Compound, Space group, Case, Theory, Remark, Result, observed
Mo2S2SeTe, "P3m1, no. 156", -3% biaxial strain in the (0001) plane, HSE06, -, calculated smallest direct gap 1.636 eV, -
ScGa2AlN4, Cm, -, PBE, -, hole mass (harmonic mean over directions) 0.426 m_e; energy relative to the P4mm order -13.37 meV/atom, -
Pt2AgCu3, "Pm, no. 6", -, EAM (force field), -, shear modulus (Hill average) 43.43 GPa; Young's modulus (Hill average) 118.3 GPa; Poisson's ratio (Hill average) 0.362; longitudinal speed of sound in a polycrystal 3.774 km/s; transverse speed of sound in a polycrystal 1.756 km/s; elastic Debye temperature 247.0 K, -
WMoSe4, -, 2D form, PBEsol, -, electron affinity 3.82 eV, -
AlGa3O6, Cm, -, PBEsol, -, mean distance from the Al site to its 6 nearest neighbours 2.202 Å, -
TaWO4, "Cmmm, no. 65", -, rSCAN, doubtful: it includes the strain energy of another functional's geometry, formation energy -2.40 eV/atom, -
InAl5As6, "P3m1, no. 156", +2.4% shear strain between [1-100] and [11-20], PBEsol, without LO-TO splitting, highest zone-center phonon frequency 379 cm-1, -
Hf2ZrS6, "C2/m, no. 12", "-4.5% biaxial strain in the (001) plane, other dimensions held", PBE+D3(BJ), without LO-TO splitting, highest zone-center phonon frequency 355 cm-1, -
K6CSe, "P-6m2, no. 187", -, AM05, doubtful, density of states within about 0.2 eV of the Fermi level 0.437 states/eV per atom, -
Li2MnSnS4, I-42m, -, MACE-MPA-0 (machine-learned potential), -, bulk modulus 41 GPa, -
HfZrS2Se2, -, "2D form, +1% biaxial strain in its plane", PBE, -, electron affinity 5.21 eV, -
Cd4HgTe5, "Imm2, no. 44", +0.5% uniaxial strain along [100], SCAN, -, calculated smallest direct gap 0.490 eV, "unstrained Cd4HgTe5 (alloy, F-43m): band gap 1.05 eV (300 K, optical transmission)"
CdF2, P6222, -, HSE06@PBE, -, calculated band gap 5.77 eV, CdF2 (Fm-3m): band gap 8.0 eV (approximate)
CuAl7, "Pmmm, no. 47", -, r²SCAN, -, density of states within about 0.2 eV of the Fermi level 0.369 states/eV per atom, -
Mg2Cd2I5Cl3, -, "sheet, +2% biaxial strain in its plane", PBEsol, -, electron affinity 4.02 eV, -
GaAl4P5, "Imm2, no. 44", -1% uniaxial strain along [010], PBE+D3(BJ), -, hole mass (harmonic mean over directions) 0.326 m_e, -
SrZrO3, "P4mm, no. 99", on the lattice of SrTiO3, GW (G₀W₀@LDA), -, calculated band gap 5.53 eV, -
rutile VO2, -, -, WC, -, density of states within about 0.2 eV of the Fermi level 0.501 states/eV per atom; spin polarisation near the Fermi level 97.56 %; largest spin moment on one atom 1.036 μB, -
NaMg2BO3F2, "R32, no. 155", at 5 GPa, PBEsol, -, volume 11.3 Å³/atom, -
Na2Bi2Se3S, "Imm2, no. 44", -, LAK, -, calculated smallest direct gap 1.099 eV, -
Sc2In3AlN6, "Fmmm, no. 69", Fmmm order with 67% unlike pairs, PBE, -, energy relative to the Pmmm order -2.342 meV/atom, -
CuAu-ordered GaAlN2, "P-4m2, no. 115", -, GW (G₀W₀@PBE), -, calculated smallest direct gap 4.306 eV, -
SnGe2C, "P3m1, no. 156", -, LDA, doubtful: it includes the strain energy of another functional's geometry, formation energy 0.50 eV/atom, -
TiNiSi, "P-62m, no. 189", -, SevenNet-0 (machine-learned potential), -, lowest optical phonon at the zone centre (negative if imaginary) 123.2 cm⁻¹, -